Calculated properties

When BaPd3Au2 (space group P6/mmm) is calculated with r2SCAN, the average volume per atom is 21 Å3/atom.
When GaAl2N3 (space group Imm2, No. 44) (at 5 GPa) is calculated with r2SCAN, the unit-cell edge length a is 3.097 Å, the b-axis lattice constant is 9.289 Å, the cell parameter along the c axis is 4.374 Å, the mass density is 4.373 g/cm3, the average nearest-neighbour interatomic distance is 1.883 Å and the shortest N nearest-neighbour distance is 1.871 Å.
When Ag2PbSnCl6 (space group R3) is calculated with r2SCAN, the electron effective mass m* is 1.04 m0.
We ran r2SCAN on K2CaZrS4 (space group P2/m, No. 10) and found that its lowest zone-center optical phonon frequency (negative if imaginary) is 70.53 cm⁻¹.
We ran rSCAN on L12 TiCo3 (space group Pm-3m) (+1.5% biaxial strain in the (001) plane) (remark: doubtful) and found that its average DOS within approximately ±0.2 eV of the Fermi level is 0.821 states/eV per atom, its avg. Fermi velocity vF is 2.819 10⁵ m/s, its spin polarization near EF is -91.36 % and its highest spin magnetic moment among all atomic sites is 1.421 μB.
We ran r²SCAN+D3(BJ)-ATM on NaBaTeF (space group P4/nmm) and found that its lowest zone-center optical phonon frequency (negative if imaginary) is 63.74 cm⁻¹, its one-third of the trace of the high-frequency dielectric tensor is 4.160, its orientationally averaged refractive index in the long-wavelength limit is 2.040 and its extraordinary minus ordinary refractive index is -0.097.
We ran PBEsol on ordered MnFeHf0.5Zr0.5Si2 (space group C222, No. 21) (applied [010]–[001] shear of +3.6%) and found that its lowest zone-center optical phonon frequency (negative if imaginary) is 99.36 cm⁻¹.
We ran PBEsol on ordered In0.5Al0.5As0.5Sb0.5 (space group R3m, No. 160) and found that its lowest zone-center optical phonon frequency (negative if imaginary) is 32.02 cm⁻¹.
When fcc Au (-0.75% [111] uniaxial strain) is calculated with r²SCAN+D4, the average DOS within approximately ±0.2 eV of the Fermi level is 0.269 states/eV per atom, the avg. Fermi velocity vF is 14.29 10⁵ m/s, the direction-averaged Drude plasma frequency is 9.204 eV, the basal-plane Drude plasma energy ħω_p is 9.197 eV, the ħω_p,c is 9.217 eV and the bulk resistivity × MFP, directional mean is 8.409 10⁻¹⁶ Ω m². Experimentally, unstrained Au (Fm-3m) has a plasma energy of 9.03 eV (Drude fit by eye to infrared optical constants), a plasma energy of 9.06 eV (Drude fit to measured dielectric function) and a plasma energy of 9 eV (approximate, Drude plasma energy).
When TiAgGa (space group Amm2) is calculated with r2SCAN, the mass density is 7.646 g/cm3, the average nearest-neighbour interatomic distance is 2.666 Å, the unit-cell edge length a is 2.906 Å, the b-axis lattice constant is 4.412 Å, the cell parameter along the c axis is 7.639 Å and the average nearest-neighbor distance at the 14-coordinate Ti site is 2.928 Å.
We ran HSEsol on Sr4Mn4Sn3Ge (space group I4mm) (remark: not the ground state; doubtful) and found that its average volume per atom is 27 Å3/atom.
When ZrTa3Si3GeTe4 (space group Cm, No. 8) is calculated with SOGGA11 (remark: doubtful: it includes the strain energy of another functional's geometry), the mixing enthalpy with respect to I4mm ZrTa3Si4Te4 and I4mm ZrTa3Ge4Te4 is 1.809 meV per atom.
We ran HISS on CaPtSiGe2 (space group I4mm, No. 107) (remark: without LO-TO splitting) and found that its top zone-centre optical mode is 374 cm⁻¹.
We ran PBEsol on In4NAs3 (space group Amm2, No. 38) and found that its lowest zone-center optical phonon frequency (negative if imaginary) is 34.89 cm⁻¹.
We ran r2SCAN on ordered Mg0.5Zn0.5S0.5Se0.5 (space group R3m, No. 160) (at 1 GPa) and found that its lowest zone-center optical phonon frequency (negative if imaginary) is 41.00 cm⁻¹, its one-third of the trace of the high-frequency dielectric tensor is 4.918, its orientationally averaged refractive index in the long-wavelength limit is 2.218 and its extraordinary minus ordinary refractive index is -0.041.
We ran r2SCAN on HfAg2 (space group P6/mmm, No. 191) (remark: without LO-TO splitting) and found that its top zone-centre optical mode is 182 cm⁻¹.
We ran r2SCAN on Ga4As3Sb (space group Amm2) and found that its lowest zone-center optical phonon frequency (negative if imaginary) is 47.88 cm⁻¹, its direction-averaged lattice contribution to the thermal conductivity at room temperature is 25.30 W/m·K and its κl,avg (300 K, no isotope scattering) is 25.83 W/m·K.
We ran r2SCAN on KHS (space group P21/m, No. 11) ((001)-plane biaxial strain: -2.4%) and found that its longest H–neighbour distance in the first coordination sphere is 1.345 Å and its strain component in the direction normal to (001) is 0.847 %.
When Pt4Pd3In (space group I4/mmm) is calculated with AM05, the average DOS within approximately ±0.2 eV of the Fermi level is 1.266 states/eV per atom.
We ran PBEsol on CaIrGaAl (space group R3m, No. 160) and found that its average DOS within approximately ±0.2 eV of the Fermi level is 0.399 states/eV per atom, its avg. Fermi velocity vF is 5.360 10⁵ m/s, its Hill shear modulus is 38.68 GPa, its VRH Young's modulus is 99.06 GPa, its elastic constant C11 is 185.2 GPa and its elastic constant C12 is 81.27 GPa.
We ran PBEsol on Sr3Ca3GeO8 (space group C2/m, No. 12) and found that its total (electronic + ionic) dielectric constant is 17.
We ran PBEsol on MgPt2Ni (space group Cmmm, No. 65) (applied [010]–[100] shear of +6.75%) and found that its magnetization M is 0.0 μB/atom.
When MgSc2Zr (space group P4/mmm, No. 123) is calculated with PBEsol (remark: without LO-TO splitting), the top zone-centre optical mode is 242 cm⁻¹.
We ran HSE06 on RuGe2 (space group C2/m) (-0.5% uniaxial strain along [100]) and found that its ΔE vs. the undeformed cell is 0.410 meV per atom and its tension-positive uniaxial stress is -1.694 GPa.
When HfAuZn2 (space group F-43m) is calculated with TM, the formation energy is -0.3 eV/atom.
When In3AlP3Sb (space group R3m) (+2.25% shear strain between [0001] and [11-20]) is calculated with r2SCAN, the lowest zone-center optical phonon frequency (negative if imaginary) is 34.59 cm⁻¹.
We ran LC-ωPBE+SOC on HfTiN2S (space group I4mm) (+1% biaxial strain in the (001) plane) (remark: without LO-TO splitting) and found that its top zone-centre optical mode is 695 cm⁻¹.
We ran PBEsol on In7As5Sb2 (space group I-4m2, No. 119) and found that its Hill shear modulus is 23.74 GPa, its VRH Young's modulus is 61.68 GPa, its elastic constant C11 is 88.04 GPa, its elastic constant C12 is 25.85 GPa, its elastic constant C13 is 40.68 GPa and its elastic constant C33 is 70.24 GPa.
We ran SG4 on Al5P4Sb (space group Imm2) (remark: doubtful: the gap is so narrow that the bands may be inverted) and found that its hole effective mass (harmonic mean over directions) is 0.326 m0.
We ran WC on LaCuAs (space group P63/mmc, No. 194) and found that its average DOS within approximately ±0.2 eV of the Fermi level is 0.793 states/eV per atom.
We ran r2SCAN on InGa2PAs2 (space group Cm) and found that its lowest zone-center optical phonon frequency (negative if imaginary) is 66.23 cm⁻¹, its direction-averaged lattice contribution to the thermal conductivity at room temperature is 21.64 W/m·K and its κl,avg (300 K, no isotope scattering) is 21.84 W/m·K.
When Sr2BiCl2 (space group I4/mmm, No. 139) is calculated with HSE06, the lowest zone-center optical phonon frequency (negative if imaginary) is 38.88 cm⁻¹.